Simulation summary

Task: estimate the r²SCAN result for the (10-13) surface of LuHfB4 [P6/mmm].
Answer: work function 3.32 eV

Q: What does HSE give for cubic La2O3 [Ia-3]?
A: The theoretical least direct gap is 5.09 eV.
In experiments on La2O3 (C-form, Ia-3), the optical gap is 5.6 eV (film, onset of strong absorption, UV absorption edge).

Q: What does HSE give for orthorhombic SnAl2CdN4 [Pmn21]?
A: The theoretical band gap is 2.50 eV.

Q: What does optB86b-vdW give for rhombohedral antimony [R-3m]?
A: The density is 6.52 g/cm³, the energy above competing phases is 0 meV/atom and the states at Fermi level is 0.06 per eV per atom.
In the lab, Sb (R-3m) shows a density of 6.69 g/cm³ (hexagonal, 293 K).

Task: estimate the r²SCAN result for Sb2O3 [P212121].
Answer: volume 17.4 Å³ per atom
Measurements on Sb2O3 (Fd-3m) find a volume of 17.17 Å³/atom (diffraction).

Task: estimate the r²SCAN+rVV10 result for orthorhombic germanium telluride [Pnma].
Answer: bulk modulus 25 GPa
Experimentally, GeTe (R3m) has a bulk modulus of 49.9 GPa.

Task: estimate the r²SCAN, from the optical spectrum result for tetragonal Y3CaO2N2 [P4/mmm].
Answer: plasma energy of the free electrons 4.38 eV

Q: What does r²SCAN give for tetragonal GaTl2Ge2Si2BO12 [I-4]?
A: The volume is 14.5 Å³ per atom.

Task: estimate the r²SCAN, with independent particles result for Ta3Ge [P42/n] (gap: HSE06, wavelength: 193, period: 100, width: 30, height: 150).
Answer: film's refractive index n at 193 nm 2.20 and film's extinction coefficient k at 193 nm 2.22

Task: estimate the Boltzmann equation in r²SCAN+rVV10 result for orthorhombic ordered CdSb0.5As0.5 [P212121] (temperature: 300).
Answer: mean lattice thermal conductivity at 300 K by the Boltzmann equation in r2SCAN 0.99 W/(m K), lattice thermal conductivity in its worst direction at 300 K by the Boltzmann equation in r2SCAN 0.90 W/(m K), ratio of the best direction's lattice thermal conductivity to the worst's at 300 K by the Boltzmann equation in r2SCAN 1.23, mean width of the phonons, as a share of their frequency, at 300 K by the Boltzmann equation in r2SCAN 4.50 % and share of the lattice thermal conductivity that is tunnelling between modes at 300 K by the Boltzmann equation in r2SCAN 14.00 %

Task: estimate the r²SCAN result for hexagonal Re3MoB4 [P-6m2].
Answer: shear modulus 220 GPa and Young's modulus 543 GPa

Q: What does r²SCAN+rVV10 with the gap of HSE06, with independent particles give for rhombohedral Sc2GeSe4 [R-3m]?
A: The film's extinction coefficient k at 365 nm is 2.54 and the film's refractive index n at 365 nm is 4.14.